Computed values

ZrO2 (zirconia) in #60 by r2SCAN → V/N 12.4 Å³/atom; vs experiment: ZrO2 (P21/c): volume 11.74 Å³/atom (diffraction)
Ag1 Cr2 Na2 O8 in #12 by r²SCAN+U → V/N 13.1 Å³/atom
Al1 B2 Ir1 Rh4 Sc2 in #127 by r2SCAN → V/N 13.2 Å³/atom
Ni1 Sb2 Te5 in #12 by r²SCAN+rVV10 → V/N 29.0 Å³/atom
Ag2 Al1 I1 O6 in #225 by r²SCAN+rVV10 → V/N 10.8 Å³/atom
Au2 Co2 Se5 in #6 by r²SCAN+rVV10 → V/N 19.2 Å³/atom
Ca2W3Si4 in P21/c by r2SCAN → V/N 16.6 Å³/atom
B16 N25 Ta9 in #143 by r2SCAN → V/N 7.8 Å³/atom
Ga4O3 in Pca21 by r2SCAN → V/N 15.0 Å³/atom
Ag2Hf2O5 in C2/m, no spin by r2SCAN → V/N 14.5 Å³/atom
In2 Si1 Te5 in #9 by r²SCAN+rVV10 → V/N 34.4 Å³/atom
Al2 Fe1 Rh1 in #123, NSP calculation by r2SCAN → V/N 12.3 Å³/atom
F5 In1 Mg1 in #15 by r2SCAN → V/N 13.1 Å³/atom
Mg1 Ru3 Sb3 in #169 by r²SCAN+rVV10 → V/N 18.5 Å³/atom
Nb1 Sn2 Ti1 in #10 by r2SCAN → V/N 20.0 Å³/atom
CsCl-type rubidium bromide in #221 by r²SCAN+rVV10 → V/N 33.9 Å³/atom; vs experiment: RbBr (Fm-3m): volume 40.65 Å³/atom (diffraction)
Bi2 Mn1 S6 Sn1 in #2 by r²SCAN+rVV10 → V/N 22.4 Å³/atom
Al2 Li1 Nb1 O6 in #146 by r2SCAN → V/N 9.5 Å³/atom
Co4 Ni4 Rh1 S8 in #216 by r2SCAN → V/N 14.6 Å³/atom
Al1 Bi1 F4 Se2 in #67 by r²SCAN+rVV10 → V/N 16.6 Å³/atom
NiAs-type manganese selenide by HSE06 → V/N 20.2 Å³/atom; vs experiment: MnSe (P63mc): volume 24.70 Å³/atom (diffraction)
Al1 In1 N4 Sn3 in #156 by r²SCAN+rVV10 → V/N 19.6 Å³/atom
Au1 S5 Sb1 Ta1 in #2 by r²SCAN+rVV10 → V/N 23.4 Å³/atom
ScGa2N3 in R3m by r2SCAN → V/N 11.7 Å³/atom
O13 Pd1 Te6 in #148 by HSE06+D3 → V/N 14.3 Å³/atom
Ca3 Ge1 Hf2 in #11 by r2SCAN → V/N 30.1 Å³/atom
MgSc2O4 in P-1 by r²SCAN+U → V/N 11.1 Å³/atom
Al3 O6 Sb1 in #147 by r²SCAN+rVV10 → V/N 11.2 Å³/atom
BaY2Te4 in Pnma by r2SCAN → V/N 36.0 Å³/atom; vs experiment: volume 34.95 Å³/atom (diffraction)
O6 Sn2 V1 in #14 by r²SCAN+U+rVV10 → V/N 11.2 Å³/atom
Be1 Mg1 Te2 in #143 by r²SCAN+rVV10 → V/N 27.7 Å³/atom
Mg1 Ni5 Sc1 in #160 by r2SCAN → V/N 12.8 Å³/atom